Simulation summary

Crystal	Space group	Case	experiment	Functional	Remark	Result
KLiPdCl₆ (potassium lithium palladium chloride)	P312, trigonal	(112̄0)-plane biaxial strain: -0.8%	-	DFT (r2SCAN)	-	calculated smallest direct gap 1.776 eV
Sn₂Ge₂SSe₃	R3m, rhombohedral	-	-	hybrid DFT (HSE06)	-	calculated smallest direct gap 0.489 eV
silicon diselenide (SiSe₂)	Ibam, orthorhombic	4 GPa	-	GW (G₀W₀@HSE06)	-	calculated smallest direct gap 3.272 eV
CdBa₂B₂O₆	C2/m, monoclinic	+1% strain applied along the [010] axis	-	evGW0@r²SCAN	-	calculated smallest direct gap 5.614 eV
stannic oxide (SnO₂)	Ama2, orthorhombic	-	SnO2 (P42/mnm): band gap 3.6 eV (300 K, optical)	hybrid DFT (HSE06)	-	calculated smallest direct gap 3.970 eV
zinc-blende ZnS	F-43m	+1% biaxial strain in the (111) plane, other dimensions held	unstrained ZnS (sphalerite, F-43m): band gap 3.6 eV	SCAN	-	calculated smallest direct gap 2.520 eV
MgPbS2	C2/m	-	-	r²SCANh	-	calculated smallest direct gap 2.679 eV
Ba₆SnS₈ (barium tin sulfide)	Fm3̄m, cubic	-	-	hybrid DFT (HSE06)	-	calculated smallest direct gap 1.955 eV
In4Al2AsSb5	P3m1	-1% biaxial strain in the (0001) plane	-	HISS	-	calculated smallest direct gap 0.601 eV; energy relative to the unstrained cell 2.361 meV/atom; mean in-plane stress, positive in tension -1.220 GPa
RbMg₄Sb₃ (rubidium magnesium antimonide)	P4/mmm, tetragonal	2 GPa	-	QSGW	-	calculated smallest direct gap 1.508 eV
FeSi-type RuGe	-	uniaxially strained by +1% along [110], zero transverse strain	unstrained RuGe (B20 cubic, P213): band gap 0.15 eV (ceramic, electrical resistivity)	B3PW91	doubtful	calculated smallest direct gap 1.063 eV
In₃GaAl₂N₆ (indium gallium aluminum nitride)	P3m1, trigonal	(0001)-plane biaxial strain: +1.2%	-	r²SCAN+D3(BJ)-ATM	-	calculated smallest direct gap 0.901 eV
AlAsSiSe	P3m1, trigonal	-	-	DFT (LDA)	-	calculated smallest direct gap 1.276 eV
zinc(II) oxide (ZnO)	P6₃mc, hexagonal	(112̄0)-plane biaxial strain: +0.5%	unstrained ZnO (wurtzite, P63mc): band gap 3.4 eV (300 K)	r²SCAN0	-	calculated smallest direct gap 3.448 eV; energy relative to the unstrained cell 0.392 meV/atom; mean in-plane stress, positive in tension 1.082 GPa
K₂SrO₂ (potassium strontium oxide)	P3̄m1, trigonal	-	-	hybrid DFT (HSE06)	-	calculated smallest direct gap 1.435 eV
CaSnTeO6	P312	-	-	AM05	-	calculated smallest direct gap 3.089 eV
SnSe₂O₆	P2₁/c, monoclinic	(100)-plane biaxial strain: -2.4%	-	hybrid DFT (HSE06)	-	calculated smallest direct gap 5.312 eV; energy relative to the unstrained cell 3.041 meV/atom; mean in-plane stress, positive in tension -1.335 GPa
Au₂CsCl₂I	P2₁/m, monoclinic	-	-	GW (G₀W₀@r²SCAN)	-	calculated smallest direct gap 2.256 eV
GeSiC2	P-6m2	-	-	r²SCANh	-	calculated smallest direct gap 2.471 eV
CsKAu₂F₈ (cesium potassium gold fluoride)	Imm2, orthorhombic	at the lattice parameters of CsRbAu₂F₈	-	HISS+SOC	-	calculated smallest direct gap 5.939 eV
barium hexafluorostannate (BaSnF₆)	Fm3̄m, cubic	(001)-plane biaxial strain: +0.8%	-	SCAN	-	calculated smallest direct gap 6.681 eV
Cs₂AgRhF₆ (cesium silver rhodium fluoride)	Fm3̄m, cubic	at the lattice parameters of Cs₂KRhF₆	-	PBE0	-	calculated smallest direct gap 4.263 eV
gallium sesquisulfide (Ga₂S₃)	Imm2, orthorhombic	(001)-plane biaxial strain: +0.5%	unstrained Ga2S3 (Cc): band gap 3.2 eV	PBEsol+D3	-	calculated smallest direct gap 1.438 eV
Zn6Te5S	Cm	+2% biaxial strain in the (001) plane, other dimensions held	-	M05-2X	-	calculated smallest direct gap 4.071 eV